Simulation summary

formula & theory & calculated energy gap [eV] & measured \\
\hline
bcc vanadium & rSCAN & 0.00 & band gap 0 eV (a metal, no gap) \\